uzonite (As4S5) by r2SCAN+rVV10 -> shear modulus 9 GPa, Young's modulus 21 GPa
VCr2Li3O6 [C2/m, monoclinic] by r2SCAN+U -> magnetic moment 0.00 μB per atom
Ni2NaO3 [P-3m1, trigonal] by DFT (r2SCAN) -> formation energy -1.29 eV per atom
InNb5C2 [Immm, orthorhombic], (011) surface by DFT (r2SCAN) -> work function 3.81 eV
Ba7In3O2 [Cmmm] by DFT (r2SCAN) -> bulk modulus 33 GPa
NbZr3C [C2/m, monoclinic] by DFT (r2SCAN) -> London penetration depth without defects in r2SCAN, with any correction for spin-orbit coupling 99 nm, coherence length without defects in r2SCAN, with any correction for spin-orbit coupling 375 nm, product of λ and the phonons' mean square energy in r2SCAN, with any correction for spin-orbit coupling 279 meV², logarithmic mean energy of the phonons that couple in r2SCAN, with any correction for spin-orbit coupling 17.3 meV
Sr3TaSb3O [Pnma] by r2SCAN+rVV10 -> free path beyond which half of the heat is carried at 300 K by the Boltzmann equation in r2SCAN 25.1 nm, share of the heat-carrying phonons' scattering that is by four-phonon collisions at 300 K by the Boltzmann equation in r2SCAN 6.1 %
Ni3Sb [Pmmn, orthorhombic], (100) surface, NM calculation by DFT (r2SCAN) -> surface energy 1.30 J/m²
PbTeO3 [P41] by r2SCAN+rVV10 -> volume 16.7 Å³ per atom; vs experiment: PbTeO3 (C2/c): volume 17.46 Å³/atom (295 K, diffraction)
ScZr4N [C2/c] by DFT (r2SCAN) -> formation energy -0.67 eV per atom
BiCdAs [P1, triclinic] by r2SCAN+rVV10 -> volume 26.3 Å³ per atom
Re3Ni34O40 [I4/mmm, tetragonal] by r2SCAN+U (remark: without scattering by spins) -> mean lattice thermal conductivity with one isotope of each element at 300 K by the Boltzmann equation in r2SCAN+U 12.94 W/(m K)
Ca3LaGe2 [Pmc21] by DFT (PBEsol) -> density 4.07 g/cm³, energy above competing phases 39 meV/atom, states at Fermi level 0.73 per eV per atom
MgRh2Sn [Fm-3m], (221) surface by DFT (r2SCAN) -> surface energy 1.60 J/m²
W3Bi17O34 [P1, triclinic] by r2SCAN+U+rVV10 -> volume 15.8 Å³ per atom
aragonite CaCO3 by DFT (r2SCAN) -> lattice thermal conductivity in its best direction at 300 K by the Boltzmann equation in r2SCAN 2.54 W/(m K)
Nb3Sb [Pm-3n] by DFT (r2SCAN) -> density 9.03 g/cm³, energy above competing phases -140 meV/atom, cohesive energy 5.82 eV/atom, states at Fermi level 0.33 per eV per atom; vs experiment: density 9.126 g/cm³ (β-W)
Sn2MgO3 [Pnma, orthorhombic] by DFT (r2SCAN) -> lattice thermal conductivity along a at 300 K by the Boltzmann equation in r2SCAN 2.76 W/(m K), lattice thermal conductivity along b at 300 K by the Boltzmann equation in r2SCAN 6.34 W/(m K), lattice thermal conductivity along c at 300 K by the Boltzmann equation in r2SCAN 2.96 W/(m K), free path beyond which half of the heat is carried at 300 K by the Boltzmann equation in r2SCAN 24.7 nm, mean lattice thermal conductivity with one isotope of each element at 300 K by the Boltzmann equation in r2SCAN 4.09 W/(m K), share of the heat-carrying phonons' scattering that is by four-phonon collisions at 300 K by the Boltzmann equation in r2SCAN 10.4 %
GaInCu2TeS3 [P1, triclinic] by hybrid DFT (HSE06) -> calculated band gap 1.39 eV
Ni6SbTe2 [I-4m2, tetragonal], (001) surface, NM calculation by r2SCAN+rVV10 -> surface energy 0.29 J/m²
ZnBa [Pm-3m, cubic] by DFT (r2SCAN) -> formation energy -0.16 eV per atom
LiNb2O5 [Cmcm], (110) surface by DFT (r2SCAN) -> surface energy 0.84 J/m²
Mn2Ni5Ge [Pbam] by r2SCAN+DMFT at 600 K with a fixed double counting, paramagnetic, with an assumed rate for phonons -> resistivity at 600 K by DMFT 136 μΩ cm, Seebeck coefficient at 600 K by DMFT 1 μV/K
ordered ZnTe0.5S0.5 [Cm, monoclinic] by r2SCAN's bands fitted to HSE06's (with spin-orbit coupling) -> band gap of the bands used, in HSE06 with spin-orbit coupling 2.06 eV